Q: What does DFT-PBEsol give for zinc blende tin monosulfide?
A: The V/N is 33.1 Å^3/atom.
Experiment gives SnS (Pnma) a volume of 24.19 Å³/atom (diffraction).

Task: estimate the CHGNet 0.3.0 (machine-learned potential) result for rutile nickel fluoride (space group P4_2/mnm, No. 136).
Answer: V/N 11.5 Å^3/atom
Measurements on it find a volume of 11.11 Å³/atom (diffraction).

Q: What does DFT-PBE give for ordered Al0.5In1.5O3 (space group R3, No. 146) (-3% biaxial strain in the (10-10) plane)?
A: The V/N is 11.6 Å^3/atom.

Task: estimate the PBE+U result for Na2VTeO6 (space group R3).
Answer: V/N 12.9 Å^3/atom

Q: What does DFT-PBEsol give for Cd8SSe7 (space group Pm)?
A: The V/N is 27.8 Å^3/atom.

Task: estimate the PBE+D3(BJ) result for ordered In0.5Ga0.5Se (space group P-6m2, No. 187).
Answer: V/N 26.9 Å^3/atom

Q: What does DFT (r2SCAN) give for hexagonal close-packed tin (remark: doubtful)?
A: The V/N is 27.0 Å^3/atom.
When Sn (I41/amd) is measured, the volume is 27.06 Å³/atom (298 K, diffraction).

Task: estimate the r2SCAN+D3(BJ) result for TiReSe3Te (space group P3m1, No. 156) (at 6 GPa).
Answer: V/N 20.4 Å^3/atom

Q: What does DFT (r2SCAN) give for cadmium thiogallate (space group Fd-3m, No. 227) (+1.2% uniaxial strain along [001])?
A: The V/N is 20.2 Å^3/atom.
As measured, unstrained CdGa2S4 (I-4) has a volume of 22.37 Å³/atom (diffraction).

Task: estimate the PBE+D3(BJ) result for 1T-iridium ditelluride (-0.75% biaxial strain in the (11-20) plane).
Answer: V/N 23.5 Å^3/atom
In the lab, unstrained IrTe2 (C2) shows a volume of 23.77 Å³/atom (100 K, diffraction).

Task: estimate the PET-MAD-S 1.6 (machine-learned potential) result for Pb2F2ClBr (space group P4mm, No. 99) (+1.5% uniaxial strain along [100]).
Answer: V/N 21.7 Å^3/atom

Task: estimate the PET-OMat-S (machine-learned potential) result for CsRbTeI6 (space group F-43m) (+4.5% uniaxial strain along [001]).
Answer: V/N 49.3 Å^3/atom

Task: estimate the PET-OMAD-S (machine-learned potential) result for PtPdCd2 (space group C2/m).
Answer: V/N 16.8 Å^3/atom

Task: estimate the DFT-PBEsol result for ordered Ta0.5Nb0.5P (space group Pmm2, No. 25) (-3% biaxial strain in the (001) plane).
Answer: V/N 15.1 Å^3/atom

Q: What does DFT (r2SCAN) give for zinc blende beryllium sulfide (+0.75% uniaxial strain along [001])?
A: The V/N is 14.5 Å^3/atom.

Q: What does PET-OMat-S (machine-learned potential) give for alpha-silicon nitride (space group P31c, No. 159) (-0.5% biaxial strain in the (0001) plane)?
A: The V/N is 10.6 Å^3/atom.
In the lab, unstrained Si3N4 (P31c) shows a volume of 10.49 Å³/atom (diffraction).